Simulation summary

When B1 calcium sulphide ((001)-plane biaxial strain: +0.75%) is calculated with DFT (PBEsol) (remark: doubtful), the conduction-band effective mass is 0.41 m0.
When white tin (elemental tin) ((001)-plane biaxial strain: +3%) is calculated with DFT (PBE), the density of states within about 0.2 eV of the Fermi energy is 0.534 states/eV per atom, the Fermi velocity averaged over the Fermi surface is 12.14 10⁵ m/s, the E(ε) − E(0) is 13.42 meV/atom, the ⟨σ_∥⟩ (tension positive) is 2.460 GPa, the free-carrier plasma energy averaged over all directions is 8.864 eV and the free-carrier plasma energy in the ab plane is 9.194 eV.
We ran r²SCAN+D3(BJ) on cubic BaSnO3 (Pm-3m) (at 5 GPa) and found that its atomic volume is 13.6 Å3/atom. When BaSnO3 (Pm-3m) at ambient pressure is measured, the volume is 13.87 Å³/atom (diffraction).
When ZrRuN (#129) is calculated with DFT (PBE), the density of states within about 0.2 eV of the Fermi energy is 0.850 states/eV per atom, the spin polarization near the Fermi level is 3.65 % and the largest atomic spin magnetic moment is 0.456 μB.
When rocksalt strontia ((001)-plane biaxial strain: +0.75%) is calculated with DFT (PBEsol), the atomic volume is 17.0 Å3/atom. In experiments on unstrained SrO (Fm-3m), the volume is 17.19 Å³/atom (298 K, diffraction).
We ran DFT (PBEsol) on Ti2VCN2 (#107) (remark: without LO-TO splitting) and found that its maximum zone-center phonon frequency (no LO-TO splitting) is 669 cm-1.
We ran SCAN on HfSiC2 (#160) ((0001)-plane biaxial strain: -2.4%) and found that its atomic volume is 12.6 Å3/atom.
We ran DFT-LDA on LiBeSb (#129) and found that its B_0 is 45 GPa.